Computed values

| crystal | space group | case | measured | method | remark | result |
|---|---|---|---|---|---|---|
| SnSi5C6 | Cm | - | - | GFN1-xTB (tight binding) | - | B0 195 GPa |
| Ga2AlN3 | P3m1 | +3% uniaxial strain along [11-20], other dimensions held | - | PW91 | - | conduction-band effective mass 0.18 mₑ |
| BiAsSe2Te | - | two-dimensional structure, on the lattice of BiSbSe2Te | - | DFT (PBE) | - | electron affinity (EA) 5.18 eV |
| Ag2CuIn3Sn2 | Pm | - | - | r2SCAN meta-GGA | - | formation enthalpy 0.08 eV atom⁻¹ |
| Ti2VMn2Zn3 | Amm2 | +1% biaxial strain in the (001) plane | - | DFT (PBEsol) | doubtful | density of states within about 0.2 eV of the Fermi energy 0.746 states/eV per atom; spin polarization P close to the Fermi level 20.20 %; maximum site-projected spin moment 2.247 Bohr magnetons; E_strain 0.691 meV/atom; avg. in-plane stress (+ = tension) 0.915 GPa |
| ZrTi3Si4 | Pmm2 | - | - | DFT (PBE) | - | lattice constant a 3.682 Å; b 7.498 Å; c-axis lattice parameter 4.569 Å; ρ 4.570 g/cm3; mean nearest-neighbor separation 2.621 Å; d_min(Si–first shell) 2.552 Å |
| PtCo2Al6 | Immm | - | - | DFT (PBE) | - | frequency of the lowest Γ-point optical mode (negative values denote imaginary frequencies) 92.86 1/cm |
| La2NiSnO6 | P4/mmm | on the lattice of La2NiGeO6 | - | DFT (PBEsol) | - | magnetic moment per atom 0.05 μB per atom |
| Li2TaNbO6 | P4/m | - | - | DFT (PBE) | - | frequency of the lowest Γ-point optical mode (negative values denote imaginary frequencies) -218.4 1/cm; orientationally averaged electronic relative permittivity εr,∞ 5.872; static refractive index n(0) averaged over directions 2.423; ne − no -0.003 |
| ordered Si0.5Sn0.5 | P3m1 | - | - | DFT-LDA | - | calculated lowest direct bandgap 0.475 eV |
| CsGaTe2 | C2/c | - | - | DFT (PBEsol) | - | direction-averaged hole mass mh (harmonic mean) 0.710 mₑ |
| LaMnSi2 | Cmcm | - | - | DFT (PBEsol) | - | longest center-to-vertex distance in the Mn coordination polyhedron 2.381 Å |
| Li2BiSbO6 | P4/m | - | - | r2SCAN meta-GGA | - | ρ 6.131 g/cm3; mean nearest-neighbor separation 2.063 Å; lattice constant a 5.460 Å; c-axis lattice parameter 4.003 Å; average distance from the Sb site to its 6 nearest neighbors 1.981 Å |
| Ta2Nb3C2N3 | Amm2 | +2% biaxial strain in the (001) plane | - | DFT-LDA | - | density of states within about 0.2 eV of the Fermi energy 0.488 states/eV per atom; E_strain 19.38 meV/atom; avg. in-plane stress (+ = tension) 13.99 GPa |
| Ca2AsH | P-6m2 | at 6 GPa | - | LAK | - | direction-averaged hole mass mh (harmonic mean) 1.116 mₑ |
| In3GaAl2Sb6 | P3m1 | -1.5% biaxial strain in the (11-20) plane | - | DFT (PBEsol) | - | calculated energy gap 0.00 eV |
| Mo3NbO8 | P2/m | - | - | DFT (PBE) | - | density of states within about 0.4 eV of the Fermi energy 0.457 states/eV per atom; spin polarization P close to the Fermi level 44.76 % |
| CdInGaO4 | Imma | -0.75% biaxial strain in the (100) plane | - | DFT-LDA | - | conduction-band effective mass 0.15 mₑ |
| Hf2SnSiO8 | Pm | - | - | PET-OMat-S (machine-learned potential) | - | frequency of the lowest Γ-point optical mode (negative values denote imaginary frequencies) -138.8 1/cm |
| In2Ga2SeTe3 | Fmm2 | +5.4% shear strain between [010] and [100] | - | DFT (PBE) | - | E_strain 3.730 meV/atom; τ_shear 0.748 GPa |
| HfWMo2N4 | P2/m | +1% biaxial strain in the (100) plane | - | SevenNet-l3i5 (machine-learned potential) | - | E_strain 3.534 meV/atom; avg. in-plane stress (+ = tension) 5.371 GPa |
| LiSr2Ge3 | Pnnm | -1% uniaxial strain along [010] | - | DFT (PBEsol) | - | V/N 24.4 Å3/atom |
| ordered Cd0.2Hg0.8S | R3m | - | - | PET-MAD-S 1.6 (machine-learned potential) | - | elastic stiffness coefficient c44 10.33 GPa |
| La2Mn2N3Cl3 | P-6m2 | on the lattice of In2Mn2N3Cl3 | - | DFT (PBE) | - | magnetic moment per atom 0.69 μB per atom |
| tetragonal ZrO2 | - | -2.4% biaxial strain in the (001) plane | - | DFT (PBEsol) | - | frequency of the lowest Γ-point optical mode (negative values denote imaginary frequencies) 151.0 1/cm |
| TiO2 | Pnma | - | TiO2 (P42/mnm): volume 10.41 Å³/atom (diffraction) | rSCAN | - | V/N 16.7 Å3/atom |
| Sr6SiGeO2 | Imm2 | - | - | DFT (PBE) | - | formation enthalpy -1.37 eV atom⁻¹ |
| ordered Sn0.5Ge0.5N | I-42d | - | - | DFT (PBE) | - | V/N 14.8 Å3/atom |
| Fe2CoCu | P2/m | - | - | DFT (PBE) | - | formation enthalpy 0.12 eV atom⁻¹ |
| Be3CS | P3m1 | - | - | PET-MAD-S 1.6+D3(BJ) (machine-learned potential) | doubtful: it relaxed to a cell whose proportions differ from the given one's by over 8% | V/N 11.3 Å3/atom |
| LiScF4 | R-3m | at 3 GPa | - | BLYP | - | calculated lowest direct bandgap 5.723 eV |
| Zr3Si3P8 | P-6 | at 15 GPa | - | DFT (PBE) | - | density of states within about 0.4 eV of the Fermi energy 0.431 states/eV per atom |